First-principles data

1. arsenopyrite-type RuSbTe: r²SCAN cell volume per atom 22.3 A^3/atom
2. monoclinic CsBC2F8 in #11, (010) surface plane: r²SCAN specific surface energy 0.09 J/m^2
3. tetragonal Ho2MgGe2 in #127, (110) surface plane: r²SCAN vacuum work function 3.40 eV
4. D022 TaPd3 in I4/mmm, (001) surface: r²SCAN specific surface energy 2.14 J/m^2
5. monoclinic Bi3Te2Se2 in #12, (20-1) surface plane: r2SCAN+rVV10 specific surface energy 0.24 J/m^2
6. orthorhombic Ca3Hf2O7 in #68: r²SCAN mass density 6.06 g/cm^3, signed distance to the hull of all other phases (positive above) 78 meV/atom, E_coh 6.74 eV per atom
7. tetragonal Ta5As4 in #87: r2SCAN+rVV10 E_f -0.61 eV per atom
8. MgAl2O4 spinel: r²SCAN (remark: with most of the surface rearranged) particle elongation (Gibbs–Wulff construction) 1, degree of flatness of the equilibrium particle shape 1, weighted surface energy γ̄ (Wulff shape) 1.708 J/m^2, nanoparticle formation energy (size 5 nm) -3.123 eV per atom, sphericity (Wulff construction) 0.92 [observed: mean surface energy = 1.8 J/m² (spinel, surface enthalpy, average over faces, derived indirectly, oxide melt solution calorimetry)]
9. triclinic Ni8GaB15O32 in #1: r2SCAN+U maximum atomic magnetic moment μ_max 1.72 μ_B, magnetization 0.00 T, energetic preference for ferromagnetism over the lowest-lying alternative ordering -6 meV per magnetic atom
10. tetragonal PrFe2Ge2 in #139: r²SCAN (remark: 4f moments left out) maximum atomic magnetic moment μ_max 2.84 μ_B, magnetization 0.71 T, absolute value of the spin polarization at EF 36 %, energetic preference for ferromagnetism over the lowest-lying alternative ordering 20 meV per magnetic atom [observed: saturation moment per atom = 0.6 μB (in a saturating field, along c, 2 K, SQUID magnetisation at 55 kOe)]
11. trigonal PrSiI in #164: rev-vdW-DF2 (remark: 4f levels left out) theoretical band gap 0.00 eV
12. triclinic Lu4Zr3O12 in #2: HSE theoretical band gap 5.83 eV
13. ScTaO4 in C2/m: r²SCAN theoretical band gap 4.13 eV
14. ThSc2Co in Cmcm: r2SCAN+rVV10 mass density 7.13 g/cm^3, signed distance to the hull of all other phases (positive above) 40 meV/atom, E_coh 5.05 eV per atom, Fermi-level density of states 1.00 per eV per atom
15. orthorhombic Ra5Ga6O14 in #36: HSE E_f -2.26 eV per atom
16. cubic Zn3N2 in #206: r²SCAN modulus of rigidity 66 GPa, E-modulus 172 GPa
17. tetragonal Mg3ZnTe4 in #121: HSE theoretical direct band gap 2.98 eV, theoretical band gap including spin-orbit coupling 2.69 eV
18. orthorhombic Lu3TaO7 in #20: DD-r2SCANH with spin-orbit coupling bandgap difference (lowest direct − fundamental, DD-r2SCANH) 0.13 eV
19. monoclinic (NH3OH)2C4O4N10·H2O in #4: HSE theoretical band gap 4.14 eV
20. trigonal SbTe2 in #164, (01-11) surface plane: rev-vdW-DF2 vacuum work function 4.64 eV
21. KInSe2 in I-42d, (312) surface: r2SCAN+rVV10 specific surface energy 0.48 J/m^2
22. Nb2Co12P7 in P-6: r²SCAN mass density 7.86 g/cm^3, signed distance to the hull of all other phases (positive above) -18 meV/atom, E_coh 5.02 eV per atom, Fermi-level density of states 0.37 per eV per atom
23. tetragonal Sc5SiSe4 in #87: r²SCAN bulk modulus B 83 GPa
24. Ag2HgSnSe4 in I-4: r2SCAN+rVV10 magnetization M 0.00 μ_B/atom
25. orthorhombic Zr2Ni3Ga5 in #72, elements: metals: r²SCAN E_form of the lowest-energy stoichiometric antisite pair 0.87 eV
26. PtSbI in P42/mmc, (001) surface: r2SCAN+rVV10 specific surface energy 0.46 J/m^2
27. tetragonal TiAuAl2 in #123, (111) surface plane: r²SCAN vacuum work function 4.39 eV
28. monoclinic BaZnIn in #12: r2SCAN+rVV10 mass density 6.17 g/cm^3, signed distance to the hull of all other phases (positive above) 58 meV/atom, E_coh 2.60 eV per atom, Fermi-level density of states 0.78 per eV per atom
29. monoclinic Zn2Sn2Sb3P in #5, compare: elements: RPBE V0 (RPBE) 31.09 A^3/atom, RPBE formation energy -0.099 eV per atom
30. rhombohedral MgIn2Se2S2 in #166: r2SCAN+rVV10 bulk modulus B 35 GPa
31. CaW15Rh48 in Fmm2: GGA-PBEsol cell volume per atom 13.9 A^3/atom
32. zinc-blende GaAs, (110) surface plane: G₀W₀@r2SCAN, with the vacuum from r2SCAN E_vac − E_VBM at the G0W0 level 5.72 eV, G0W0 electron affinity 4.25 eV [observed: ionisation energy = 5.47 eV (single crystal, (110) face, cleaved surface, photoelectric yield spectra), electron affinity = 4.07 eV (single crystal, (110) face, photoelectric threshold minus gap)]